First-principles data

C7H4Cl2O (space group P21) (-3% biaxial strain in the (001) plane) was studied in HISS, where its theoretical band gap equals 4.15 eV.
Within OFR2, AsS2 (space group P-3m1) is found to have a volume of 20.3 Å³/atom.
VWO5 (space group Cm) was studied in HSE06 hybrid DFT, where its net magnetic moment equals 0.14 μB/atom.
Within r2SCAN+rVV10, ordered SnS1.5Se0.5 (space group C2/m) (-1% biaxial strain in the (001) plane) is found to have a theoretical smallest direct gap of 1.047 eV.
Within DFT (PBEsol), Ag3LaGa2O6 (space group C2/m) (-1% uniaxial strain along [100]) is found to have a mean electron effective mass of 0.40 m_e.
Within DFT (PBEsol), YPt2Ge2 (space group P4/nmm) is found to have a volume of 18.1 Å³/atom.
Within GLLB-SC, CsO2Cl (space group Cmcm) (remark: doubtful: the differences between the cells may be largely numerical noise or rounding) is found to have a mean electron effective mass of 1.10 m_e.
Within MACE-MPA-0 (machine-learned potential), ordered AlP0.2As0.6Sb0.2 (space group Imm2) (Imm2 order with 40% unlike pairs) is found to have a volume of 23.9 Å³/atom.
Pb2RuTaO6 (space group P4/mmm) was studied in DFT (PBEsol), where its volume equals 12.7 Å³/atom.
Within SOGGA11, CoPt3 (space group C2/m) (spins up-up-down-down) is found to have a net magnetic moment of 0.00 μB/atom. Measurements on Co0.25Pt0.75 (Pm-3m) find a saturation moment per atom of 0.7 μB.
Within HSE06 hybrid DFT, V8CrTa (space group C2/m) is found to have a theoretical band gap of 0.00 eV.
Within DFT (PBEsol), YTiTa2O8 (space group P2) is found to have a volume of 11.9 Å³/atom.